| Crystal | Space group | System | Theory | Remark | Atomic volume [Å³ per atom] | lab value |
|---|---|---|---|---|---|---|
| In1 Ni2 Ta1 | Fm-3m | - | MACE-MPA-0 (machine-learned potential) | - | 14.8 | - |
| Au1 Cu1 K2 S2 | C2/m | - | SevenNet-l3i5 (machine-learned potential) | - | 30.5 | - |
| Co1 Fe1 Rh1 Si1 | F-43m | [001] axis strained uniaxially by -2% | r2SCAN+rVV10 | - | 12.0 | - |
| Ba1 Bi2 Hf1 | R-3m | biaxial ε∥ = +2%, (0001) plane | optB88-vdW | - | 34.7 | - |
| Ga6 N1 P1 Sb4 | Pmm2 | - | PET-OMat-S (machine-learned potential) | - | 24.6 | - |
| aluminum niobate | I-4m2 | - | optB86b-vdW | - | 11.7 | - |
| CoAg5 | Cmmm | - | r2SCAN+rVV10 | not the ground state | 16.2 | - |
| C15 ZrCr2 | - | - | SCAN+rVV10 | - | 14.7 | volume 15.65 Å³/atom (diffraction) |